Within DFT (r2SCAN), K2Cd(N3)4 (P2) is found to have an E_form of 0.14 eV atom⁻¹. Within HSE06+D3, Bi2O2Se (P-3m1) is found to have an E_form of -0.92 eV atom⁻¹. Experiment gives Bi2O2Se (I4/mmm) a formation enthalpy of -437.7 kJ/mol, or -0.9072 eV/atom (298 K, temperature dependence of measured decomposition pressure). Within DFT-PBE, Cs3BO3 (No. 63) (spin-paired calculation) is found to have an E_form of -1.87 eV atom⁻¹. AuPSe4 (No. 132) was studied in r²SCAN+rVV10, where its E_form equals -0.02 eV atom⁻¹.